DFT results

BaTiSe3 [Cmc21, orthorhombic] by r2SCAN+rVV10 => cell volume per atom 25.8 Å³/atom
ScZnAlGe2 [P3m1, trigonal] by DFT (r2SCAN) => cell volume per atom 18.9 Å³/atom
C8H20N14Ni [P-1, triclinic] by r2SCAN+rVV10 => cell volume per atom 8.0 Å³/atom [observed: volume = 8.55 Å³/atom (293 K, diffraction)]
Sr3CrTa2O9 [P-3m1, trigonal] by r2SCAN+U => cell volume per atom 12.6 Å³/atom
Y3Pt4Si4 [Immm, orthorhombic] by DFT (r2SCAN) => cell volume per atom 18.6 Å³/atom
Y3Co3Cu [Cmcm, orthorhombic] by DFT (r2SCAN) => cell volume per atom 18.7 Å³/atom
La6FeIn2 [P-62m, hexagonal] by DFT (r2SCAN) => cell volume per atom 32.0 Å³/atom
Ti5Pt3O [P63/mcm, hexagonal] by DFT (r2SCAN) => cell volume per atom 14.4 Å³/atom
Tm4RhIn [F-43m, cubic] by DFT (r2SCAN) => cell volume per atom 25.0 Å³/atom
Rb3Li2PuF9 [P-3m1, trigonal] by r2SCAN+U => cell volume per atom 16.0 Å³/atom
Ta3Ga7 [C2/m] by DFT (r2SCAN) => cell volume per atom 15.8 Å³/atom
TiCo3B2 [P6/mmm, hexagonal] by DFT (r2SCAN) => cell volume per atom 9.6 Å³/atom